Crystal  Space group  Functional  Volume [Å³/atom]  measured
alpha-cristobalite SiO2  -  MACE-MPA-0 (machine-learned potential)  15.5  volume 14.11 Å³/atom (10 K, diffraction)
Ti2Mo5  C2/m  EAM (force field)  16.1  -
ordered GeS0.5Te0.25Se0.25  #6  LDA  21.8  -
ordered AlP0.2As0.6Sb0.2  #44  PET-MAD-S 1.6+D3(BJ) (machine-learned potential)  23.3  -
ordered Hf0.5Ti0.5O2  #31  PET-MAD-S 1.6+D3(BJ) (machine-learned potential)  11.4  -
SnGeSb2Se2Te3  #8  MACE-MPA-0 (machine-learned potential)  31.9  -
alpha-LiGaO2  -  PBEsol  8.9  LiGaO2 (Pna21): volume 10.75 Å³/atom (diffraction)
AgCuPdSn  #31  PBEsol  15.9  -